We ran PET-MAD-S 1.6 (machine-learned potential) on Zn₄ScCa [Pmmm] ((001) plane strained biaxially by -2%) and found that its strain energy is 5.830 meV atom⁻¹ and its mean biaxial stress (tension positive) is -2.566 GPa.
We ran LDA on SnZrO₄ [Pc] (remark: doubtful: it includes the strain energy of another functional's geometry) and found that its formation energy is -3.01 eV/atom.
When ordered Sn₀.₂₅Ge₀.₇₅S₀.₅Se₀.₅ [R3m] is calculated with GGA-PBEsol, the lowest optical phonon frequency at Γ (imaginary shown as negative) is 51.30 cm^-1.
When Ga₂Ni₂Ge [P3̄m1] is calculated with GGA-PBEsol, the formation energy is -0.37 eV/atom.
When Rh₂Sb [P6₃/mmc] is calculated with LDA (VWN), the density of states within about 0.2 eV of the Fermi energy is 0.974 states/eV per atom.
When Cd3In2GaBi3S3 [Cm] is calculated with r²SCAN, the formation energy is -0.37 eV/atom.
When NiPd₂Sc₃ [P4/mmm] is calculated with GGA-PBEsol, the ρλ along the c-axis is 8.759 10⁻¹⁶ Ω m².
We ran r2SCAN+D3(BJ) on Nb₂PdS₄Se₂ [C2/m] (-0.5% uniaxial deformation along [010]) and found that its lowest optical phonon frequency at Γ (imaginary shown as negative) is 79.06 cm^-1.
We ran GGA-PBEsol on sodium selenoantimonate (Na₃SbSe₄) [I4̄2m] and found that its calculated band gap Eg is 1.43 eV.
When ordered Cs₀.₅K₀.₂₅Rb₀.₂₅AuSe [Imm2] is calculated with optB88-vdW, the formation energy is -0.79 eV/atom.
When IrCrTe [Cmcm] (applied [010]–[001] shear of +2.4%) is calculated with rVV10, the density of states within about 0.2 eV of the Fermi energy is 0.432 states/eV per atom, the strain energy is 1.069 meV atom⁻¹ and the shearing stress is 0.684 GPa.
When Zn₃Hg₂MgSe₆ [P3m1] is calculated with r²SCAN, the formation energy is -0.72 eV/atom.
We ran HISS+SOC on ZnAuPtSr [R3m] and found that its calculated band gap Eg is 0.00 eV.
Experimentally, CoPtO2 (delafossite 3R, R-3m) at ambient pressure has a band gap of 0 eV (metallic, no gap). When delafossite CoPtO₂ (under an applied pressure of 5 GPa) is calculated with HSE, the calculated band gap Eg is 0.00 eV.
When PbCd2ZnSe4 [Pm] is calculated with HSE, the average volume per atom is 29.0 Å³/atom.
When In₂CuPSe₂ [I4̄m2] (under an applied pressure of 8 GPa) is calculated with PET-OMAD-S (machine-learned potential) (remark: without LO-TO splitting), the highest-frequency Γ mode without LO–TO splitting is 355 cm^-1.